DFT results

Mo1 Pt4 [I4/m] (+2.4% biaxial strain in the (001) plane) was studied in MEAM (force field), where its volume equals 15.1 A^3/atom.
Experiment gives unstrained CuAlS2 (chalcopyrite, I-42d) a refractive index of 2.4. Within HSE06+BSE, chalcopyrite CuAlS2 (+6.75% shear strain between [100] and [001]) is found to have a n at 589 nm including e–h interaction of 2.579.
Measurements on Al1 N1 Nd2 O3 (I4mm) find a = 3.705, c = 12.53 Å (diffraction) and a density of 7.05 g/cm³ (tetragonal, experimental, not X-ray). Al1 N1 Nd2 O3 [I4mm] was studied in PBEsol, where its unit-cell parameter a equals 3.676 angstrom, its lattice constant c equals 12.30 angstrom, its crystal density equals 7.543 g/cc and its average nearest-neighbor distance ⟨dNN⟩ equals 2.036 angstrom.
Se2 Te1 Zn3 [I-4m2] was studied in PBEsol, where its E_form equals -0.56 eV/atom.
orthorhombic CaVO3 was studied in PBEsol+DMFT, where its max. long-lived d moment (PM state) equals 0.424 Bohr magnetons, its largest instantaneous d-shell magnetic moment equals 1.572 Bohr magnetons and its quasi-particle mass in units of the bare band mass equals 1.671.
Ir1 Mn1 [P4/mmm] was studied in LDA, where its net magnetization equals 0.00 μB/atom.
Experiment gives S1 Sn1 (Pnma) a volume of 24.19 Å³/atom (diffraction). Within r2SCAN+rVV10, S1 Sn1 [Pmn21] (remark: doubtful: it relaxed to a cell whose proportions differ from the given one's by over 8%) is found to have a volume of 26.4 A^3/atom.
When PuNi5 (P6/mmm) is measured, the volume is 13.62 Å³/atom (diffraction). PuNi5 [P6/mmm] was studied in PET-OMat-S (machine-learned potential), where its volume equals 13.4 A^3/atom.